We ran GGA-PBEsol on Pb3ZrTi2O9 (Pm, no. 6) (under biaxial strain of +1.5% in the (001) plane) (remark: doubtful) and found that its longest center-to-vertex distance in the Pb coordination polyhedron is 2.874 Å. When HfZr2N3 (Immm, no. 71) (under biaxial strain of +2% in the (100) plane) is calculated with GGA-PBEsol, the volume is 12.0 Å³/atom. When Au4InGe (P-6m2, no. 187) (constrained to the Li4InGe lattice) is calculated with BLYP, the DOS within ~0.2 eV of E_F is 0.313 states/eV per atom. When NaVO2 (R-3m) is calculated with GGA-PBEsol (remark: not the ground state), the a-axis length is 2.956 Å, the length of lattice vector c is 16.18 Å, the theoretical density is 4.310 g/cc, the mean nearest-neighbour distance is 2.107 Å, the shortest Na–neighbor distance in the first coordination shell is 2.338 Å and the longest center-to-vertex distance in the Na coordination polyhedron is 2.338 Å. Experiment gives it a = 3.01, c = 16.07 Å (α-NaFeO2 type, approximate, recalculated lattice parameters). We ran optB86b-vdW on VNbO4 (P-4m2, no. 115) (remark: doubtful: it includes the strain energy of another functional's geometry) and found that its formation energy per atom is -2.50 eV/atom. We ran WC on MgZnSe2 (P4/mmm) (remark: doubtful) and found that its DOS within ~0.2 eV of E_F is 0.149 states/eV per atom. When Cd6S2SeTe3 (Cm, no. 8) (under biaxial strain of +2% in the (001) plane) is calculated with HSE06@PBE, the calculated band gap is 1.38 eV. When BaCaTi2O6 (P4mm, no. 99) is calculated with MACE-MPA-0+D3(BJ) (machine-learned potential), the minimum optical phonon frequency ω_min at the Γ point (imaginary modes negative) is 66.22 cm⁻¹. When LiAuS (Fddd, no. 70) is calculated with r²SCAN, the volume is 19.1 Å³/atom. As measured, LiAuS (Fddd) has a volume of 18.69 Å³/atom (153 K, diffraction). We ran revPBE on cubic Li3Bi (Fm-3m) (-2.25% uniaxial strain along [111]) and found that its directionally averaged hole effective mass (harmonic mean) is 0.160 m_0, its elastic strain energy is 2.535 meV atom⁻¹ and its axial stress under uniaxial loading (tensile positive) is -1.885 GPa. When PbGe3 (P3m1, no. 156) (constrained to the SnGe3 lattice) is calculated with SCAN, the DOS within ~0.2 eV of E_F is 0.164 states/eV per atom and the average Fermi velocity is 4.362 10⁵ m/s. When L12 Pt3Ga (+3% uniaxial strain parallel to [001]) is calculated with GGA-PBE, the volume is 15.4 Å³/atom. As measured, unstrained Pt3Ga (P4/mbm) has a volume of 14.76 Å³/atom (diffraction). We ran MACE-MPA-0 (machine-learned potential) on Ti2Nb5 (C2/m) (+2% biaxial strain in the (001) plane) and found that its elastic strain energy is 4.190 meV atom⁻¹ and its direction-averaged in-plane stress σ_ip (positive for tension) is 2.098 GPa. When TaNbN2 (P-6, no. 174) is calculated with PET-OMat-S (machine-learned potential), the elastic modulus C44 is 182.8 GPa. When B1 AgCl (under biaxial strain of +3% in the (110) plane, other dimensions fixed) is calculated with PBE0@PBE, the calculated minimum direct band gap is 4.980 eV. As measured, unstrained AgCl (Fm-3m) has a smallest direct gap of 5.15 eV (single crystal, direct transition at zone centre). When epsilon-Cu3Sn (Pmmn, no. 59) (under biaxial strain of +2.4% in the (001) plane) is calculated with SevenNet-l3i5 (machine-learned potential), the volume is 14.6 Å³/atom. Measurements on unstrained Cu3Sn (Pmmn) find a volume of 14.05 Å³/atom (diffraction).